Calculated properties

Measurements on Fe3Pd (Pm-3m) find a volume of 13.91 Å³/atom (diffraction). At the r²SCAN level, Fe3Pd (Fm-3m) shows a volume of 12.9 A^3/atom.
At the r²SCAN level, Ti4Fe8GeSi3 (R-3m, #166) shows a volume of 11.4 A^3/atom.
According to r²SCAN, HfWMn2 (Fm-3m) has a volume of 14.2 A^3/atom.
At the r²SCAN level, YAg5 (F-43m) shows a volume of 19.4 A^3/atom.
At the r²SCAN level, Sc6Ni5Al (Cmmm) shows a volume of 16.2 A^3/atom.
At the r2SCAN+rVV10 level, Hf2SeS3 (P-3m1, #164) shows a volume of 23.2 A^3/atom.
According to r²SCAN, CaPb2PuO6 (P21/c, #14) has a volume of 15.8 A^3/atom.
At the r²SCAN level, Zr5SnSi2 (I4/mcm, #140) shows a volume of 20.3 A^3/atom.
According to r2SCAN+U, PbVO(PO4) (P-1, #2) has a volume of 12.9 A^3/atom.
According to r²SCAN, Sr3Au4Si4 (Immm) has a volume of 22.3 A^3/atom.
According to r²SCAN, Y6AlSi2 (Immm, #71) has a volume of 26.1 A^3/atom.
According to r²SCAN, Sc4RuBi (C2/c, #15) has a volume of 23.6 A^3/atom.
According to r²SCAN, Nb3Mo3SnSi (R3, #146) has a volume of 16.5 A^3/atom.
According to r2SCAN+rVV10, C11H11ClN2O2S (P-1, #2) has a volume of 10.2 A^3/atom.
According to r²SCAN, Sr4Ca3Mg (P4/mmm) has a volume of 46.6 A^3/atom.
At the r²SCAN level, Cu2NiBS4 (I-4, #82) shows a volume of 15.5 A^3/atom.